Calculated properties

| Formula | Symmetry | System | experiment | Method | Remark | Result |
|---|---|---|---|---|---|---|
| K6HgCl8 | Fm-3m | - | - | hybrid DFT (HSE06) | - | calculated E_g^dir 4.16 eV |
| Cs3V7O16 | Cm | - | - | r2SCAN+U | - | formation energy per atom -2.46 eV atom⁻¹ |
| YOsC | P42/mmc | - | - | DFT (PBE) | - | net magnetic moment μ 0.00 Bohr magnetons per atom |
| YFeGeSi | Cmcm | - | - | DFT (r2SCAN) | - | calculated density 5.99 g/cm^3; cohesive energy E_c 4.91 eV atom⁻¹; DOS(E_F) 0.273 per eV per atom |
| Cd3Tl2Sb3 | C2/m | - | - | r2SCAN+rVV10 | - | calculated density 7.91 g/cm^3; energy above the convex hull of competing phases 0 meV atom⁻¹; cohesive energy E_c 2.24 eV atom⁻¹ |
| Li3In2 | R-3m | - | volume = 19.18 Å³/atom (diffraction) | DFT (r2SCAN) | - | volume per atom 18.9 A^3/atom |
| CuClF | Pmmn | - | - | r2SCAN+rVV10 | the magnetic order is undecided | highest magnetic moment on any atom 0.66 Bohr magnetons; μ_0M 0.00 T; magnetic energy difference ΔE = E_other − E_FM (lowest-energy other order) -0.9 meV per magnetic atom |
| Mg3Rh | C2/m | - | - | DFT (r2SCAN) | - | calculated density 4.02 g/cm^3; energy above the convex hull of competing phases 18 meV atom⁻¹; cohesive energy E_c 2.97 eV atom⁻¹; DOS(E_F) 0.34 per eV per atom |
| Na2NiO2 | Cmc21 | - | - | DFT (PBEsol) | - | calculated density 3.88 g/cm^3 |
| La2TcO5 | C2/c | - | - | DFT (r2SCAN) | - | highest magnetic moment on any atom 1.70 Bohr magnetons; μ_0M 0.00 T; magnetic energy difference ΔE = E_other − E_FM (lowest-energy other order) -32 meV per magnetic atom |
| C5H3N2Cl5 | P1 | - | - | r2SCAN+D4 | - | calculated density 1.89 g/cm^3 |
| KSiBO4 | P63 | - | - | DFT (PBE) | - | calculated density 2.80 g/cm^3; energy above the convex hull of competing phases 41 meV atom⁻¹; cohesive energy E_c 5.94 eV atom⁻¹ |
| WSeCl3 | C2/m | - | - | hybrid DFT (HSE06) | - | calculated band gap 2.12 eV |
| MnAlI5 | C2/c | - | - | r2SCAN+U+rVV10 | - | net magnetic moment μ 0.00 Bohr magnetons per atom |
| rock-salt ScS | - | - | - | DFT (r2SCAN) | - | net magnetic moment μ 0.00 Bohr magnetons per atom |
| LuCd2NbO6 | R3 | - | - | hybrid DFT (HSE06) | - | volume per atom 13.2 A^3/atom |
| CsNbW2Se6 | P-62m | - | - | r2SCAN+rVV10 | - | volume per atom 27.2 A^3/atom |
| Sr2NI | R-3m | no spin | - | r2SCAN+rVV10 | - | shear modulus μ 30 GPa; elastic modulus 74 GPa |
| ZnMn2N2 | I4/mmm | - | - | a learned potential, which relaxed it where DFT didn't | - | MLIP-optimized volume 16.52 A^3/atom; formation energy ΔE_f predicted by a machine-learned interatomic potential (MLIP) for its own relaxed structure -0.096 eV atom⁻¹; MLIP E_hull (MLIP-relaxed structure) 187 meV atom⁻¹ |
| Gd2PtSb2 | P63mc | - | - | DFT (r2SCAN) | - | shear modulus μ 38 GPa; elastic modulus 100 GPa |
| B2 BaSe | - | - | BaSe (Fm-3m): volume = 35.94 Å³/atom (diffraction) | HSEsol | - | volume per atom 30.1 A^3/atom |
| rock-salt LiF | - | - | band gap = 14.2 eV (single crystal, direct), density = 2.6 g/cm³ (single crystal, 293 K) | PBE0 | - | calculated E_g^dir 12.29 eV; calculated density 2.67 g/cm^3 |
| Cs2Cd7Te8 | C222 | - | - | r2SCAN+rVV10 | - | volume per atom 35.4 A^3/atom |
| Cs3InSn5 | I4mm | - | - | DFT (r2SCAN) | - | volume per atom 49.3 A^3/atom |